First-principles data

| formula | space group | case | theory | cell volume per atom [Å³ per atom] | measured |
|---|---|---|---|---|---|
| tetragonal Al2 S2 Te1 | I4₁md, tetragonal | - | r2SCAN+rVV10 | 25.2 | - |
| rhombohedral PbI₂ (lead diiodide) | R3̄m, rhombohedral | - | PBE | 49.6 | volume = 41.84 Å³/atom (diffraction) |
| beta-gallia | - | - | HSE06 | 10.5 | volume = 10.44 Å³/atom (273 K, diffraction) |
| K5Na7O6 | C2 | - | r2SCAN | 17.1 | - |
| Li2HfBr6 | P-31m | - | r2SCAN+rVV10 | 26.5 | - |
| Si2As2Te | Cmc21 | - | r2SCAN | 25.5 | - |
| monoclinic K2 Nb2 O9 W1 | P2₁/m, monoclinic | - | r2SCAN | 13.0 | - |
| rhombohedral BaTiF₆ (barium hexafluorotitanate) | R3̄m, rhombohedral | - | r2SCAN+rVV10 | 14.0 | - |
| orthorhombic As1 Cu1 K2 | Cmcm, orthorhombic | - | PBE | 28.8 | - |
| monoclinic Cu1 Hf1 Te3 Tl1 | P2₁/m, monoclinic | - | r2SCAN+rVV10 | 28.9 | - |
| cubic Ni1 U1 | Fd3̄m, cubic | - | r2SCAN | 15.6 | - |
| SrCaCu2O4 | P4/mmm | - | r2SCAN | 12.4 | - |
| trigonal H2 Mn1 Ni1 O4 | P3̄m1, trigonal | - | r2SCAN+rVV10 | 8.8 | - |
| triclinic Na2 O7 Ti2 Zn2 | P1, triclinic | - | r2SCAN+U | 12.4 | - |
| hexagonal Al1 Lu1 Zn1 | P6₃mc, hexagonal | - | r2SCAN | 19.3 | - |
| orthorhombic B5 Fe1 Mn2 W2 | Cmcm, orthorhombic | - | r2SCAN | 9.3 | - |
| tetragonal Ru2 Si2 Tb1 | I4/mmm, tetragonal | - | r2SCAN | 16.6 | volume = 16.53 Å³/atom (diffraction) |
| triclinic F6 Fe2 Li1 | P1, triclinic | - | r2SCAN+U | 11.8 | F6 Fe2 Li1 (P42nm): volume = 11.34 Å³/atom (diffraction) |
| LiSeCN | Pnma | - | r2SCAN | 16.8 | - |
| LaFe2H7 | Pmma | - | r2SCAN | 8.0 | - |
| tetragonal Be1 F4 Ti1 | I4₁/a, tetragonal | - | r2SCAN+U | 9.9 | - |
| cubic Au1 In1 Pb1 | F4̄3m, cubic | - | r2SCAN | 26.2 | - |
| Ni3ZnB2 | C2/m | - | PBE | 9.5 | volume = 9.49 Å³/atom (293 K, diffraction) |
| triclinic PbO (lead monoxide) | P1̄, triclinic | - | r2SCAN+rVV10 | 21.3 | PbO (P4/nmm): volume = 19.68 Å³/atom (77 K, diffraction) |
| Zr2Cd | I4/mmm | - | r2SCAN | 22.2 | - |
| ZrTi8 | P6/mmm | - | r2SCAN | 17.8 | - |
| monoclinic BeWO₄ (beryllium tungstate) | P2₁/c, monoclinic | - | r2SCAN | 16.0 | - |
| cubic LaAl₃ (lanthanum trialuminide) | Pm3̄m, cubic | NM calculation | PBE | 22.0 | - |
| rhombohedral Al4 C4 Mg1 | R3̄m, rhombohedral | - | HSE06 | 11.0 | - |
| monoclinic Bi1 Te3 Y1 | P2₁/m, monoclinic | - | r2SCAN+rVV10 | 35.2 | - |
| BiIrS3 | R-3 | - | r2SCAN+rVV10 | 21.9 | - |
| monoclinic Y(OH)₃ (yttrium(III) hydroxide) | P2₁, monoclinic | - | r2SCAN | 8.7 | Y(OH)3 (P63/m): volume = 8.59 Å³/atom (diffraction) |